Computed values

GFN1-xTB (tight binding) run on AlAs3Ga5P3 (space group Pmm2, #25) finished: arithmetic mean of the Voigt and Reuss shear moduli = 30.12 GPa, Hill-averaged Young's modulus = 77.24 GPa
rigid-ion Morse (force field) run on Ba3O9Ti2Zr (space group Amm2, #38), biaxial ε∥ = -1%, (001) plane (remark: doubtful) finished: elastic strain energy = 2.986 meV/atom, average in-plane stress (tensile positive) = -3.610 GPa
PBE run on Gd2O2Se (gadolinium oxyselenide) (space group P-3m1, #164), uniaxial [0001] strain of -3.6% finished: hole eff. mass (directional harmonic avg.) = 0.721 mₑ, maximum local spin moment = 6.770 μB, elastic strain energy = 10.84 meV/atom, σ_uniaxial (tensile > 0) = -5.086 GPa
r2SCAN0 run on B2NP (space group R3m, #160) finished: calculated direct band gap = 3.166 eV
RPBE+D3 run on In3STe2 (space group P-3m1, #164) (remark: doubtful: it includes the strain energy of another functional's geometry) finished: formation energy = -0.39 eV/atom
r2SCAN run on Al2BaMn2O6 (space group I-42m, #121) finished: maximum local spin moment = 4.490 μB
PBEsol run on CsCl-type LiAu (space group Pm-3m) finished: volume per atom = 14.5 Å³/atom
SevenNet-0 (machine-learned potential) run on InLuTe2 (space group I4/mcm, #140) finished: volume per atom = 35.2 Å³/atom
r2SCAN+D3(BJ) run on AlCu (space group R-3m), +2.4% biaxial strain in the (10-10) plane finished: D(E) averaged from about 0.2 eV below to about 0.2 eV above EF = 0.309 states/eV per atom
Stillinger-Weber (force field) run on CdS4Zn3 (space group P3m1, #156), biaxial ε∥ = +0.75%, (10-10) plane finished: elastic strain energy = 0.970 meV/atom, average in-plane stress (tensile positive) = 0.977 GPa
r2SCAN run on LaSSbZn (space group P4/nmm, #129), biaxial ε∥ = -3%, (100) plane finished: elastic strain energy = 6.331 meV/atom, average in-plane stress (tensile positive) = -1.304 GPa
PBEsol run on BaSb2Te4, two-dimensional structure, keeping the PbSb2Te4 lattice finished: average distance from each atom to its closest neighbor = 3.097 Å, thickness t measured between outermost atomic centres = 11.79 Å, ⟨dNN⟩ (Ba site, 6-fold coordination) = 3.385 Å
MACE-MPA-0 (machine-learned potential) run on S3Se2Sn5 (space group Imm2, #44) finished: formation energy = -0.42 eV/atom
LDA run on Co3Ge4Ni (space group R3, #146), biaxial ε∥ = -1.6%, (0001) plane (remark: doubtful: the k-mesh, or the interpolation on it, may be too coarse) finished: D(E) averaged from about 0.2 eV below to about 0.2 eV above EF = 0.426 states/eV per atom
PET-OMat-S (machine-learned potential) run on BiLi2NbO6 (space group R-3, #148) finished: volume per atom = 11.7 Å³/atom
MACE-MPA-0+D3(BJ) (machine-learned potential) run on As2In6P3Sb (space group P3m1, #156), biaxial ε∥ = -1%, (0001) plane finished: elastic strain energy = 1.956 meV/atom, average in-plane stress (tensile positive) = -1.127 GPa
PBEsol run on Pb2STe (space group R-3m, #166) finished: lowest optical phonon frequency at Γ (imaginary shown as negative) = 55.69 cm^-1
MACE-MPA-0 (machine-learned potential) run on Co3Mn3Ni4 (space group P4mm, #99) finished: lowest optical phonon frequency at Γ (imaginary shown as negative) = 67.01 cm^-1
GW (G0W0@LDA) run on half-Heusler TaFeSb (space group F-43m) finished: calculated direct band gap = 1.262 eV
HSE03 run on LaYV2O6 (space group P4/mmm) (remark: not the ground state) finished: calculated band gap Eg = 0.00 eV
HSE06@PBE run on HfO8Si3 (space group R3m, #160) finished: calculated band gap Eg = 6.17 eV
r2SCAN+rVV10 run on NbPtSe2Te2 (space group P2/m), at 1 GPa finished: calculated band gap Eg = 0.00 eV
PBEsol run on Na3BS3 (sodium orthothioborate) (space group C2/c, #15) finished: a-axis length = 11.71 Å, unit-cell edge length b = 6.598 Å, lattice parameter c = 8.300 Å, volumetric mass density = 2.058 g/cc, average distance from each atom to its closest neighbor = 2.243 Å, β (conventional cell) = 117.7 degrees [experimental value: a = 11.853, b = 6.664, c = 8.406 Å (on the paper's own axes)]
GFN1-xTB (tight binding) run on Al2AsP (space group P3m1, #156) finished: lowest optical phonon frequency at Γ (imaginary shown as negative) = 67.33 cm^-1
HSE06@PBE run on PbS2Sn, two-dimensional structure, both in-plane lattice constants changed by +1.5% (remark: doubtful) finished: ionization energy = 5.24 eV
SevenNet-l3i5 (machine-learned potential) run on Cr3N4Zr (space group R-3m, #166) finished: formation energy = -0.72 eV/atom
PET-OMat-S (machine-learned potential) run on CSiSnV (space group Pmm2, #25) (remark: not the ground state) finished: lowest optical phonon frequency at Γ (imaginary shown as negative) = 86.02 cm^-1
HSE06 run on GdNaO6Ti2 (space group I-42m, #121) finished: magnetic moment per atom = 0.70 μ_B/atom
PBEsol run on FeSn2 (space group I4/mcm), spins ferromagnetic finished: a-axis length = 6.434 Å, lattice parameter c = 5.253 Å, volumetric mass density = 8.958 g/cc, average distance from each atom to its closest neighbor = 2.705 Å [experimental value: FeSn2 (CuAl2 type (C16), I4/mcm): a = 6.52, c = 5.31 Å]
PET-OMat-S (machine-learned potential) run on Fe3CoB4 (space group Pm), +1% uniaxial strain along [001] finished: volume per atom = 7.9 Å³/atom
HSE06 run on ZnSc2O4 (space group Fd-3m) finished: calculated band gap Eg = 4.88 eV
MACE-MPA-0 (machine-learned potential) run on Hf2NbO8Zr (space group I-42m, #121) (remark: without LO-TO splitting) finished: highest-frequency Γ mode without LO–TO splitting = 652 cm^-1